1. HfScIn (No. 129): PET-OMat-S (machine-learned potential) mean atomic volume 23.8 A^3/atom
2. KNaTl2Si2 (P4mm): r2SCAN mean atomic volume 28.2 A^3/atom
3. LiLuRuH₆ (No. 216): vdW-DF2 mean atomic volume 9.1 A^3/atom
4. Cs₂AgF₅ (No. 123): HSE12s mean atomic volume 23.0 A^3/atom
5. AgIn₂GaF₆ (No. 164): r2SCAN mean atomic volume 18.1 A^3/atom
6. CuCo3Pt2 (P2/m): PET-OMat-S (machine-learned potential) mean atomic volume 12.9 A^3/atom
7. ScZrGe (No. 129): PBEsol mean atomic volume 20.2 A^3/atom
8. Zn3In3As2PTe3 (Cm): HISS mean atomic volume 27.7 A^3/atom
9. RuSn (No. 221): PBEsol mean atomic volume 16.4 A^3/atom
10. Y₃GaN (No. 221): MACE-MPA-0 (machine-learned potential) mean atomic volume 21.5 A^3/atom
11. Ga₃In₂Bi₃Sb₂ (No. 5): HSE06 mean atomic volume 33.1 A^3/atom
12. Ti₆Al₃CN₂ (No. 8): MACE-MPA-0 (machine-learned potential) mean atomic volume 13.4 A^3/atom
13. ζ′-Au₅Sn, external pressure of 20 GPa: rev-vdW-DF2 mean atomic volume 16.5 A^3/atom [measured: Au5Sn (R32) at ambient pressure: volume 17.88 Å³/atom (diffraction)]
14. CsKScBiSe4 (P2/m): PET-OMAD-S (machine-learned potential) mean atomic volume 29.1 A^3/atom
15. RaS (No. 225): r²SCAN+rVV10 mean atomic volume 35.7 A^3/atom
16. LiBa₄CuC₂O₁₀ (No. 121), under uniaxial strain of -0.75% in the [100] direction: PBEsol mean atomic volume 13.7 A^3/atom
17. Ga3AlP2As2 (Fmm2): r2SCAN mean atomic volume 21.5 A^3/atom
18. Hf3Si4C7 (R3m): HSE12s+SOC mean atomic volume 12.6 A^3/atom
19. VWCN (No. 38): HISS mean atomic volume 9.3 A^3/atom
20. WGeSi (No. 107): rev-vdW-DF2 mean atomic volume 14.6 A^3/atom
21. ZrPd₂O₆ (No. 162), under uniaxial strain of +1% in the [11̄00] direction: PBEsol mean atomic volume 11.2 A^3/atom
22. Ba₄Hf₃O₁₀ (No. 139): r²SCAN+D3(BJ)-ATM+SOC mean atomic volume 15.4 A^3/atom
23. LiCo2Si (Fm-3m): HISS mean atomic volume 9.6 A^3/atom
24. LiGaSi (P63/mmc): mBEEF mean atomic volume 18.5 A^3/atom [measured: LiGaSi (F-43m): volume 18.83 Å³/atom (diffraction)]
25. MgGeSe2 (P-3m1): r2SCAN mean atomic volume 21.9 A^3/atom
26. Cs₂H₂FCl₃ (No. 42), under uniaxial strain of +2.4% in the [100] direction: AM05 mean atomic volume 29.6 A^3/atom
27. ordered LuI₀.₅Cl₀.₅Br₂ (No. 1): PET-OMat-S+D3(BJ) (machine-learned potential) mean atomic volume 33.8 A^3/atom
28. LaYPt₂ (No. 38): r²SCAN+SOC mean atomic volume 23.6 A^3/atom
29. Mn₂N (No. 58): PET-OMat-S (machine-learned potential) mean atomic volume 9.8 A^3/atom
30. ScSnSbTe₄ (No. 160), under uniaxial strain of +2% in the [0001] direction: rVV10 mean atomic volume 33.0 A^3/atom
31. HfRh₂Zn (No. 47): PBEsol mean atomic volume 15.0 A^3/atom
32. ordered LiIn₀.₅Ga₀.₅Te₂ (No. 82), external pressure of 8 GPa: SevenNet-0+D3(BJ) (machine-learned potential) (remark: doubtful: it relaxed to a cell whose proportions differ from the given one's by over 8%) mean atomic volume 25.2 A^3/atom